## monoclinic Mo₂W₂SeTe₇ [Pm, #6], +2% biaxial strain in the (001) plane, other dimensions held
PBE+D3(BJ) results
average DOS within approximately ±0.4 eV of the Fermi level: 0.341 states/eV per atom
energy relative to the unstrained structure: 11.04 meV atom⁻¹
average in-plane normal stress (+ tensile, − compressive): 3.502 GPa

## orthorhombic Hg₉Ni₄La₁₁ [Cmmm, #65]
PBE results
total magnetic moment per atom: 0.00 Bohr magnetons per atom

## orthorhombic MoCrN₂ [Pmm2, #25], -0.5% biaxial strain in the (001) plane
PBEsol results
d_max from N to its first coordination shell: 2.112 Å
perpendicular strain ε⊥ along the (001) normal: 0.308 %

## Mn3Fe3GaSi [R3m], +1.5% uniaxial strain along [0001]
PBE results
remark: doubtful
total magnetic moment per atom: 0.50 Bohr magnetons per atom

## trigonal Ga₇InSe₇S [P3m1, #156]
r2SCAN+D3(BJ) results
harmonic mean of the directional hole effective masses: 0.352 m₀

## cubic perovskite RbGeI₃, at 1 GPa
r2SCAN results
volume: 39.9 Å3/atom
measured: RbGeI3 (Pm-3m) at ambient pressure: volume = 43.07 Å³/atom (diffraction)

## rhombohedral ordered Sc₀.₅In₀.₅N [R3̄m, #166]
AM05 results
harmonic mean of the directional hole effective masses: 0.406 m₀

## trigonal Mg₂SrAs₂ [P3̄m1, #164]
PBEsol results
D_calc: 3.859 g/cc
nearest-neighbor distance averaged over all atoms: 2.770 Å
a-axis length: 4.399 Å
c-axis length: 7.345 Å
average distance from the Mg site to its 4 nearest neighbors: 2.681 Å